Calculated properties

At the r2SCAN level, white tin (Sn) shows an enthalpy of formation of 0.13 eV atom⁻¹. When Sn (grey, Fd-3m) is measured, the formation enthalpy is -2.1 kJ/mol (298 K). According to r²SCAN with HSE06 band edges, the Er₅Si₃/silicon (111) metal-semiconductor junction (remark: 4f levels left out) has a Schottky barrier to the conduction band of 0.303 eV and a Schottky barrier to the valence band of 0.816 eV. At the r2SCAN level, Ta on InAlAs2(110) shows an interfacial energy γ of 0.559 J m⁻². At the r²SCAN+rVV10 with HSE06 band edges level, cubic magnesium germanide (110) covered by orthorhombic potassium niobate (010), lattice match 2 shows a VBO (KNbO₃ relative to Mg₂Ge) of -3.54 eV and a CBO (KNbO₃ relative to Mg₂Ge) of -0.676 eV. According to r²SCAN+rVV10, monoclinic indium niobate (110) deposited on hexagonal sodium peroxide (101̄0) has a work of separation of 1.48 J m⁻², a minimum atom–atom distance between film and substrate of 2.11 Å and an interfacial dipole of 0.867 eV. At the r²SCAN+rVV10 with HSE06 band edges level, R3c BaB2O4(11-20) on Fm-3m PbS(111) shows a VBO (BaB₂O₄ relative to PbS) of -3.41 eV and a CBO (BaB₂O₄ relative to PbS) of 2.87 eV. According to r²SCAN+rVV10, cubic magnesium oxide (100) deposited on rhombohedral strontium nitride iodide (0001) has a work of separation of 0.185 J m⁻², a minimum atom–atom distance between film and substrate of 3.37 Å and an interfacial dipole of 0.216 eV. At the r²SCAN+rVV10 level, cubic titanium nitride (100) deposited on tetragonal Ba₂ZrS₄ (001) (remark: this method failed a lab check: work of separation) shows a work of separation of 0.746 J m⁻². At the r²SCAN+rVV10 level, orthorhombic SrSn (001) deposited on cubic cadmium sulfide (110) (remark: this method failed a lab check: work of separation) shows a work of separation of 1.06 J m⁻². According to r²SCAN+rVV10, P63/mmc C(0001) on Pm-3m HfIr3(111) has a work of separation of 0.599 J m⁻², a minimum atom–atom distance between film and substrate of 2.24 Å and a ΔΦ (C relative to HfIr₃) of -0.824 eV. At the r²SCAN+rVV10 level, cubic ScRh₃ (100) deposited on cubic aluminum (100), lattice match 2 shows a work of separation of 6.32 J m⁻², a minimum atom–atom distance between film and substrate of 2.49 Å and a ΔΦ (ScRh₃ relative to Al) of 0.655 eV. At the r²SCAN+rVV10 level, monoclinic titanium trisulfide (001) deposited on cubic hafnium oxide (110) shows a work of separation of 0.659 J m⁻², a minimum atom–atom distance between film and substrate of 2.87 Å and an interfacial dipole of -0.606 eV. At the r²SCAN+rVV10 with HSE06 band edges level, the hexagonal zirconium (101̄1)/rhombohedral RbTbS₂ (101̄4) interface (remark: this method failed a lab check: a barrier's change between two metals on one substrate; 4f levels left out) shows a Schottky barrier to the conduction band of 0.442 eV and a Schottky barrier to the valence band of 2.68 eV. According to r²SCAN+rVV10, CdSe2O5 (space group C2/c) has an atomic volume of 14.7 Å³ per atom. Experimentally, CdSe2O5 (C2/c) has a volume of 14.89 Å³/atom (298 K, diffraction). According to r2SCAN, amorphous SiO2/HfO2 with an oxide layer of 50% Ba and 50% Gd (remark: a learned potential made the glass) has a thickness increment Δt of 2.92 Å and a formation energy E_f per cation (crystalline oxide reference) of -0.864 eV. At the r²SCAN+rVV10 level, Fm-3m Pd(111) on C2/c SnNb2O6(100) (remark: this method failed a lab check: work of separation) shows a work of separation of 1.44 J m⁻².